Simulation summary

Calculations on AgAlCu (P3m1, trigonal) with EAM (force field) yield a volume of 15.4 Å³/atom.
Calculations on Mo2NbTa (Fm-3m, cubic) with DFT (PBEsol) yield a volume of 16.3 Å³/atom.
With DFT-LDA, we obtain for BeSO4 (I-4) a volume of 11.2 Å³/atom. In experiments on BeSO4 (I-4), the volume is 11.59 Å³/atom (diffraction).
Calculations on akimotoite (MgO3Si) (R-3, rhombohedral) (P = 9 GPa) with DFT (PBEsol) yield a volume of 8.5 Å³/atom. When MgO3Si (R-3) at ambient pressure is measured, the volume is 8.75 Å³/atom (diffraction).
Calculations on CaSb2Zn2 (P-3m1, trigonal) (P = 0.5 GPa) with r2SCAN meta-GGA yield a volume of 25.2 Å³/atom. In the lab, CaSb2Zn2 (P-3m1) at ambient pressure shows a volume of 25.50 Å³/atom (diffraction).
With EAM (force field), we obtain for bcc Nb (P = 20 GPa) a volume of 16.4 Å³/atom. Experiment gives Nb (Im-3m) at ambient pressure a volume of 18.56 Å³/atom (diffraction).
Calculations on cubic AsGa (P = 4 GPa) with PET-OMAD-S (machine-learned potential) yield a volume of 21.5 Å³/atom. Experimentally, AsGa (F-43m) at ambient pressure has a volume of 22.59 Å³/atom (diffraction).
Calculations on zinc-blende CSi with DFT (PBE) yield a volume of 10.5 Å³/atom. Measurements on CSi (F-43m) find a volume of 10.35 Å³/atom (diffraction).
With EAM (force field), we obtain for 2H-Ag (+1% strain applied along the [1-100] axis) a volume of 17.2 Å³/atom. Experiment gives unstrained Ag (P63/mmc) a volume of 17.81 Å³/atom (diffraction).
Calculations on GaHSnSr (P3m1, trigonal) (+4.5% strain applied along the [0001] axis) with PBE+D3 yield a volume of 22.9 Å³/atom. Measurements on unstrained GaHSnSr (P3m1) find a volume of 22.59 Å³/atom (diffraction).
With r2SCAN meta-GGA, we obtain for CHfNNb (P3m1, trigonal) a volume of 11.5 Å³/atom.
With BLYP, we obtain for BrO3Rb (R3m, rhombohedral) (under biaxial strain of -0.5% in the (0001) plane) (remark: doubtful: it relaxed to a cell whose proportions differ from the given one's by over 8%) a volume of 20.6 Å³/atom.
With MEAM (force field), we obtain for rock-salt CTi (-0.5% strain applied along the [111] axis) a volume of 10.8 Å³/atom. In experiments on unstrained CTi (Fm-3m), the volume is 10.13 Å³/atom (diffraction).
With r2SCAN meta-GGA, we obtain for A15 Nb3Sb a volume of 18.4 Å³/atom. When it is measured, the volume is 18.24 Å³/atom (diffraction).
Calculations on GePdSi (I-4m2, tetragonal) with r2SCAN meta-GGA yield a volume of 17.1 Å³/atom.
Calculations on rock-salt CaO (Fm-3m, cubic) (under biaxial strain of +3.6% in the (001) plane) with DFT (PBE) yield a volume of 14.9 Å³/atom. Experimentally, unstrained CaO (Fm-3m) has a volume of 13.94 Å³/atom (298 K, diffraction).